First-principles data

[SevenNet-l3i5 (machine-learned potential)] HfTiMo2Si8 in Pm, biaxially strained by -1.6% in the (100) plane: V/N = 14 Å³ per atom
[DFT (PBEsol)] LiHfZr2 in Pmm2, uniaxial strain ε = +0.75% along [001]: V/N = 21 Å³ per atom
[DFT-LDA] PbZnS2 in I4/mcm: V/N = 20 Å³ per atom
[PET-OMat-S (machine-learned potential)] Ti3O5 in C2/m: V/N = 11 Å³ per atom; vs expt.: volume = 10.93 Å³/atom (diffraction)